rhombohedral potassium iodate, relaxed from R3m
functional: r2SCAN meta-GGA
volume: 17.6 Å³ per atom
experiment: KIO3 (P1): volume = 17.78 Å³/atom (diffraction)

TiHfGe2O8 [Pm], under uniaxial strain of +0.8% in the [010] direction
functional: DFT (PBEsol)
remark: doubtful
hole mass (harmonic mean over directions): 3.382 m_e

hexagonal lanthanum oxysulfide, (11-20) plane strained biaxially by +2.4%, remaining dimensions unchanged
functional: optB88-vdW
lowest optical phonon at the zone centre (negative if imaginary): 94.73 cm⁻¹

TaBiBa2O6 [R-3], (10-10) biaxial strain, ε = +1.6%
functional: PET-OMAD-S+D3(BJ) (machine-learned potential)
remark: doubtful: the cells may differ in a second way, such as a distortion that only some of them made, so their differences needn't come from the stated change
volume: 15.4 Å³ per atom